We ran DFT-HSE06 on In substituting for Bi in RbK2BiI6 in R3 (1 in 4) and found that its cell parameter a is 8.753 Å, its c is 22.84 Å, its mean distance between the dopant and its 6 nearest neighbours is 2.946 Å and its volumetric strain based on volume per atom is -1.179 %.
When Sc_Sr (site 3 of 4) in ordered Sr0.7Ca0.3 in C2/m (dopant: Sc, 2.86%) is calculated with DFT-r2SCAN, the cell parameter a is 21.27 Å, the unit-cell edge length b is 5.916 Å, the c is 8.353 Å, the mean distance between the dopant and its 12 nearest neighbours is 4.028 Å and the volumetric strain based on volume per atom is -1.702 %.
We ran DFT-r2SCAN on Cd4KP3 in R-3m and found that its cell parameter a is 4.367 Å and its c is 35.66 Å. Experimentally, it has a = 4.353, c = 35.381 Å (200 K, diffraction).
When Zr_Sc (site 3 of 3) in ordered Sc0.75In0.25N in Cmmm (substituted fraction x = 1/12) is calculated with DFT-r2SCAN, the cell parameter a is 6.423 Å, the unit-cell edge length b is 12.87 Å, the c is 4.549 Å, the mean distance between the dopant and its 6 nearest neighbours is 2.257 Å and the volumetric strain based on volume per atom is 0.339 %.
We ran r2SCAN+D3(BJ) on Se_Te (3-fold site) in sulphotsumoite (Bi3STe2) (substituted fraction x = 1/16) and found that its cell parameter a is 4.314 Å, its c is 23.80 Å, its mean distance between the dopant and its 3 nearest neighbours is 2.888 Å and its volumetric strain based on volume per atom is -0.554 %.
We ran r2SCAN+D3(BJ) on Sb_Se (site 1 of 4) in ordered In0.875Ga0.125Se0.5S0.5 in P1 (substituted fraction x = 1/8) and found that its cell parameter a is 3.875 Å, its unit-cell edge length b is 6.864 Å, its c is 17.21 Å, its mean distance between the dopant and its 3 nearest neighbours is 2.802 Å and its volumetric strain based on volume per atom is 1.139 %.
When GeTiSe3 in R-3 is calculated with r2SCAN+rVV10, the cell parameter a is 6.367 Å, the c is 19.46 Å, the volumetric mass density is 5.212 g/cm3, the average distance from each atom to its closest neighbor is 2.426 Å and the average spacing between adjacent layers is 6.488 Å.
We ran DFT-r2SCAN on Ag4Au4Pd in I4/mmm and found that its cell parameter a is 8.702 Å and its c is 4.053 Å.
When CrN3Zr2 in Immm is calculated with DFT-PBEsol, the cell parameter a is 3.129 Å, the unit-cell edge length b is 4.484 Å, the c is 9.283 Å, the volumetric mass density is 7.050 g/cm3, the average distance from each atom to its closest neighbor is 2.157 Å and the smallest interatomic separation is 2.137 Å.
When Cl_Se in Ag2HgS2Se2Sn in C2 (substituted fraction x = 1/8) is calculated with DFT-r2SCAN, the cell parameter a is 13.37 Å, the unit-cell edge length b is 5.961 Å, the c is 5.992 Å, the mean distance between the dopant and its 4 nearest neighbours is 3.032 Å and the volumetric strain based on volume per atom is 1.873 %.
We ran DFT-r2SCAN on Co_Rh (site 2 of 2) in BaRh2Si2 in P21/c (dopant: Co, 12.5%) and found that its cell parameter a is 7.883 Å, its unit-cell edge length b is 6.679 Å, its c is 7.647 Å, its mean distance between the dopant and its 4 nearest neighbours is 2.259 Å and its volumetric strain based on volume per atom is -1.583 %.
When CoMoNi2 in I4/mmm is calculated with DFT-r2SCAN, the cell parameter a is 3.495 Å, the c is 7.491 Å, the volumetric mass density is 9.879 g/cm3, the average distance from each atom to its closest neighbor is 2.472 Å and the smallest interatomic separation is 2.472 Å.
When Cu3PS2Se2 in Pmn21 is calculated with DFT-r2SCAN, the cell parameter a is 7.370 Å, the unit-cell edge length b is 6.510 Å and the c is 6.238 Å.
We ran DFT-r2SCAN on N_C (site 1 of 2) in C4OTi5 in R-3m (substituted fraction x = 1/16) and found that its cell parameter a is 3.053 Å, its c is 37.41 Å, its mean distance between the dopant and its 6 nearest neighbours is 2.149 Å and its volumetric strain based on volume per atom is -0.378 %.
When Cr_Bi in rhombohedral perovskite AlBiO3 (substituted fraction x = 1/8) is calculated with DFT-r2SCAN, the cell parameter a is 5.331 Å, the c is 13.27 Å, the mean distance between the dopant and its 6 nearest neighbours is 2.136 Å and the volumetric strain based on volume per atom is -1.804 %.
We ran DFT-r2SCAN on Mo_Ge in Ni2Ge (dinickel germanide) in P63/mmc (dopant: Mo, 16.7%) and found that its cell parameter a is 4.021 Å, its c is 5.000 Å, its mean distance between the dopant and its 11 nearest neighbours is 2.526 Å and its volumetric strain based on volume per atom is 1.414 %.
We ran DFT-r2SCAN on Mo substituting for Cr (site 1 of 2) in HfNb2Cr2N5 in R3m (1 in 8) and found that its cell parameter a is 3.105 Å, its c is 36.99 Å, its mean distance between the dopant and its 6 nearest neighbours is 2.211 Å and its volumetric strain based on volume per atom is 0.681 %.
We ran DFT-PBEsol on YAg8Al4 in C2/m and found that its cell parameter a is 10.58 Å, its unit-cell edge length b is 9.160 Å and its c is 5.305 Å.
We ran DFT-r2SCAN on Bi_Sn in At2Cl2Cs2Sn in I4/mmm (substituted fraction x = 1/5) and found that its cell parameter a is 5.673 Å, its c is 19.33 Å, its mean distance between the dopant and its 4 nearest neighbours is 2.850 Å and its volumetric strain based on volume per atom is 0.543 %.
When Pb_Bi in BiCu4Sn3 in Pmm2 (substituted fraction x = 1/4) is calculated with DFT-r2SCAN, the cell parameter a is 4.198 Å, the unit-cell edge length b is 5.053 Å, the c is 7.282 Å, the mean distance between the dopant and its 6 nearest neighbours is 2.775 Å and the volumetric strain based on volume per atom is -0.182 %.
We ran DFT-r2SCAN on La5SbSi2 in Fmmm and found that its cell parameter a is 11.52 Å, its unit-cell edge length b is 11.52 Å and its c is 14.47 Å.
We ran DFT-r2SCAN on Al2HgTe4 in I-4 and found that its cell parameter a is 6.230 Å and its c is 11.89 Å. When it is measured, a = 6.004, c = 12.11 Å (defect chalcopyrite, 298 K, structure assignment uncertain).
When B2GeTa5 in Fmmm is calculated with DFT-r2SCAN, the cell parameter a is 8.834 Å, the unit-cell edge length b is 8.837 Å and the c is 11.61 Å.
We ran DFT-r2SCAN on a vanadium dopant on a Hf site (4-fold site) in C5Hf2Ti6 in Cm (substituted fraction x = 1/4) and found that its cell parameter a is 10.62 Å, its unit-cell edge length b is 6.181 Å, its c is 6.139 Å, its mean distance between the dopant and its 4 nearest neighbours is 2.080 Å and its volumetric strain based on volume per atom is -2.639 %.